DFT results

When tetragonal perovskite CrKF3 is calculated with HSE06 hybrid DFT, the largest on-site spin moment is 3.717 μB. In experiments on CrKF3 (C2/m), the ordered moment is 3.34 μB (for Cr, at 10 K, by neutron diffraction, on a polycrystal).
We ran PBE+U on Eu6Mg23C [Fm-3m] and found that its largest on-site spin moment is 6.750 μB.
When HgRu3C [Pm-3m] (-2% uniaxial strain parallel to [110]) is calculated with rev-vdW-DF2 (remark: doubtful), the largest on-site spin moment is 0.000 μB, the total energy per atom referenced to zero strain is 4.700 meV atom⁻¹ and the uniaxial stress (tension positive) is -5.570 GPa.
When MnP2O7 [P63/m] (spins ferromagnetic) is calculated with HSE03, the largest on-site spin moment is 2.890 μB.
When Cr6Sr4TeO16 [C2] is calculated with PBE+U, the largest on-site spin moment is 2.860 μB.
We ran r2SCAN meta-GGA on V2Pb2O7 [Imma] and found that its largest on-site spin moment is 0.000 μB.
When VSiO4 [I4_1md] is calculated with DFT-LDA, the largest on-site spin moment is 0.969 μB.
When CrVO4-type VFeO4 is calculated with r2SCAN meta-GGA (remark: not the ground state), the largest on-site spin moment is 4.127 μB. As measured, VFeO4 (P-1) has an ordered moment of 4.51 μB (for Fe, the largest of three sites, along the ellipse's major axis, at 2 K, by neutron diffraction).
We ran TPSS on ordered MnS0.5Se0.5 [C222] (under +2.25% shear between [001] and [100]) and found that its largest on-site spin moment is 4.095 μB.
We ran PBE+U on V3ScMgO8 [Cc] and found that its largest on-site spin moment is 1.840 μB.
We ran r2SCAN meta-GGA on a sheet of MgFeClBr3 and found that its largest on-site spin moment is 3.562 μB.
When CrYO3 [R-3c] is calculated with r2SCAN meta-GGA, the largest on-site spin moment is 2.759 μB. Measurements on CrYO3 (Pnma) find an ordered moment of 2.96 μB (for Cr, 4.2 K).
When AlAg2Co2As [P3m1] is calculated with DFT (PBE) (remark: doubtful), the largest on-site spin moment is 0.193 μB.
We ran LDA+U on GdNaO2 [I4_1/amd] (+3% biaxial strain parallel to (001)) and found that its largest on-site spin moment is 6.862 μB.
When Pb2CuTeO6 [I4/m] (+2% biaxial strain in the (001) plane) is calculated with PBE+U, the largest on-site spin moment is 0.731 μB.
When a sheet of CrI3 is calculated with DFT (PBEsol), the largest on-site spin moment is 2.920 μB.